Simulation summary

Within an optimally tuned hybrid with spin-orbit coupling, HgAl2Te4 (Pc, monoclinic) is found to have a calculated VBM–CBM gap of 2.0 eV.
Within Boltzmann equation in PET-MAD, on a structure that the potential relaxed and DFT didn't, CsTiWAsO8 (P3, trigonal) (temperature: 300) is found to have a mean phonon thermal conductivity κph at 300 K from the Peierls-Boltzmann equation with a learned interatomic potential of 0.93 W m-1 K-1, a largest principal value of the lattice thermal conductivity tensor at 300 K (machine learning interatomic potential, phonon BTE) of 1.15 W m-1 K-1, a lattice contribution to the thermal conductivity at 300 K, minimized over direction (Boltzmann equation, ML interatomic potential) of 0.49 W m-1 K-1, a MLIP-based Boltzmann-transport lattice thermal conductivity anisotropy (highest/lowest direction) at 300 K of 2.34, a κL,avg (300 K, isotopically pure, BTE, MLIP) of 0.93 W m-1 K-1 and a mean ratio of phonon linewidth to phonon frequency at 300 K from the Boltzmann equation with MLIP force constants of 5.73 %.
CoZnIn2 (P42/mnm, tetragonal) was studied in r2SCAN, where its theoretical density equals 7.89 g/cm³, its E_compound − E_competing phases equals 8 meV per atom and its E_coh per atom equals 2.77 eV atom⁻¹.
MgAl2SiN4 (I-42m) (temperature: 300, grain: 20) was studied in r2SCAN, where its phonon thermal conductivity along the c axis at 300 K from r2SCAN Boltzmann transport calculations equals 119.03 W m-1 K-1.
cubic K2Sn2O3 was studied in r²SCAN+rVV10, where its cell volume per atom equals 20 Å³/atom. In the lab, K2Sn2O3 (R-3m) shows a volume of 21.28 Å³/atom (diffraction).
BaSrTiSnO6 (F-43m, cubic) was studied in PBE0, of the electrons alone, at long wavelengths, where its birefringence Δn equals 0.000 and its refractive index equals 2.083.
The (01-15) facet of YAu8Sc7S16 (R-3m, rhombohedral) was studied in r2SCAN, where its surface energy σ equals 0.6 J m⁻².
PaCoGe (P63mc, hexagonal) was studied in r2SCAN, where its bulk elastic modulus equals 147 GPa.
HgTc2O8 (P-3, trigonal) was studied in vdW-DF3-opt2, where its theoretical density equals 4.52 g/cm³ and its E_compound − E_competing phases equals -13 meV per atom.
Within DD-RSH-CAM, VO2F (Cc, monoclinic) is found to have a calculated VBM–CBM gap of 4.8 eV.
Ge4TeSe3 (R3m, rhombohedral) was studied in HSE06 with spin-orbit coupling, where its HSE06 spin splitting at the conduction band minimum equals 5 meV, its Eg (HSE06+SOC) equals 0.23 eV, its HSE06 share of the spin texture along one axis near the VBM equals 50 %, its HSE06 spin splitting at the valence band maximum equals 221 meV, its HSE06 k-linear spin-splitting coefficient at the VBM equals 1.78 eV Å and its HSE06 k-linear spin-splitting coefficient at the CBM equals 0.26 eV Å.
Within r2SCAN, Sc2MgIr2Sb2 (P-4m2, tetragonal) is found to have a cell volume per atom of 19 Å³/atom.